Within LDA, In2Se2S3 (space group C2/m) is found to have a calculated band gap of 0.73 eV.

Within PET-OMAD-S (machine-learned potential), neutral interstitial C in AlTi8C4 (space group C2/m) (26 atoms per supercell, pure elements as reference) is found to have an E_form of -0.64 eV.

Within MACE-MPA-0 (machine-learned potential), a neutral vacancy on the Sc sublattice in Zr6HfSc (space group Amm2) (32 atoms per supercell, pure elements as reference) is found to have an E_form of 2.45 eV.

Within AM05, tungsten monoboride (space group P21/m) is found to have a density of states within about 0.4 eV of the Fermi energy of 0.381 states/eV per atom.

IrCr (101) (space group P4/mmm) (8.6 Å thick) was studied in WC (remark: doubtful: it includes the strain energy of another functional's geometry), where its surface energy equals 2.71 J/m2.

Within HSE12, AgPd8Fe2 (100) (space group C2/m) (13.2 Å thick) is found to have a calculated band gap of 0.00 eV.

IrBaO5 (space group P-1) was studied in PBEsol (remark: without LO-TO splitting), where its highest phonon wavenumber at q = 0 (without LO–TO splitting) equals 792 1/cm.

Within GAM, Ti substituting for Nb in TaNbC2 (space group P4/nmm) (1 in 8) is found to have a density of states within about 0.4 eV of the Fermi energy of 0.335 states/eV per atom.

Al2Cu2TeSeS2 (space group P1) was studied in PBEsol, where its electron effective mass equals 0.17 m₀.

Within PBEsol, In substituting for Ga in Ca2Mg3Ga (space group R-3m) (1 in 4) is found to have a density of states within about 0.4 eV of the Fermi energy of 0.620 states/eV per atom.

Within r2SCAN, RhTa5 (110) (space group P4/mmm) (9.2 Å thick) is found to have a density of states within about 0.2 eV of the Fermi energy of 0.941 states/eV per atom.

Within rMS-RPBEl, Se-site As (next to 1 Ta and 2 W) in a sheet of WTaS2Se2 (sublattice concentration 1/12) is found to have a density of states within about 0.4 eV of the Fermi energy of 0.443 states/eV per atom.

Within HSE06, Rh8WMo3 (space group Cm) is found to have a density of states within about 0.4 eV of the Fermi energy of 0.552 states/eV per atom.

Within PBEsol+DMFT, CuSO4 (space group P-42c) is found to have a largest screened d-shell local moment in the paramagnetic phase of 0.956 μ_B and a maximum equal-time d-shell moment of 0.983 μ_B.

When bulk Sb2SeTe2 (alloy, R-3m) is measured, the band gap is 0.24 eV (300 K, infrared transmission). A two-dimensional crystal of Sb2SeTe2 (space group P21/m) (1L) was studied in HSE06+D3, where its calculated band gap equals 1.18 eV.

Within r2SCAN, Sn-site Al in a sheet of SnZrS2Se2 (in-plane strain εxx = εyy = -0.5%, 16.7% Al) (remark: doubtful) is found to have a vacuum work function of 6.49 eV.